Simulation summary

crystal; space group; case; method; remark; result; measured
Na2AgCuO4; No. 6; with +0.5% equibiaxial strain parallel to (100) in the ordered crystal's frame; GGA-PBE; doubtful; "computed largest gap near EF 0.304 eV; computed electronic gap between occupied and empty levels 0.304 eV"; -
rock-salt ZrC; Fm-3m; (110) surface, 5.0 Å film; optB86b-vdW; -; DOS within ~0.2 eV of EF 0.535 states/eV per atom; -
AlB3N2P2; No. 11; -; optB88-vdW; -; orientationally averaged effective hole mass (harmonic average) 0.490 m_0; -
InAs (indium(III) arsenide); -; slab cut parallel to the (110) plane, ≈9 Å thick, As → P substitution at the outermost As sites; GGA-PBE; -; IP 5.1 eV; -
CoFe; No. 65; -; PET-OMat-S (machine-learned potential); -; atomic volume 11 A^3/atom; CoFe (Pm-3m): volume = 11.66 Å³/atom (diffraction)
ordered YSc1.5In0.5N3; No. 12; -; r²SCAN; -; mean nearest-neighbour (NN) distance of scandium for a coordination number of 6 2.289 angstrom; -
dhcp aluminum; No. 194; -; PBE+D3(BJ); -; atomic volume 16 A^3/atom; Al (Fm-3m): volume = 16.41 Å³/atom (diffraction)
HfSnS4(110) slab; No. 74; 7.8-Å-thick slab; PBE0@PBE; -; computed lowest direct band-gap energy E_dir 2.523 eV; -
monoclinic hafnia(010) slab; -; 10.3-Å-thick slab; GGA-PBE; doubtful: it includes the strain energy of another functional's geometry; γ_surf 2.5 J/m^2; -
HfZrTiN3; I4mm; -; GGA-PBEsol; -; DOS within ~0.4 eV of EF 0.361 states/eV per atom; -
Mg2TiSiO6; R3; -; GGA-PBE; -; "computed largest gap near EF 3.371 eV; computed electronic gap between occupied and empty levels 3.371 eV"; -
LiAuF6 (lithium hexafluoroaurate); No. 148; (10-10) slab, 4.3-Å-thick slab; HSE06@PBE; -; IP 9.4 eV; -
ZnSiN2 (zinc silicon nitride); No. 160; (11-20) slab, 9.3-Å-thick slab; PBE+D3; -; computed bandgap energy 1.1 eV; -
ordered SnZr0.5Ti0.5O3; No. 160; substitutional indium impurity at the zirconium site, site fraction 1/4; PET-OMat-S+D3(BJ) (machine-learned potential); -; substitution energy E_sub 5.9 eV; -
CoCuAl; No. 216; substitutional nickel impurity at the cobalt site, site fraction 1/8; GGA-PBEsol; -; DOS within ~0.4 eV of EF 0.979 states/eV per atom; -
ordered In0.6Ga0.2Al0.2Sb; No. 160; substitutional hafnium impurity at the indium site (site 2 of 3), site fraction 1/12; HSE06+D3(BJ); doubtful; "total spin magnetic moment of the cell 0.500 μ_B; max. atomic spin moment ms 0.172 μ_B"; -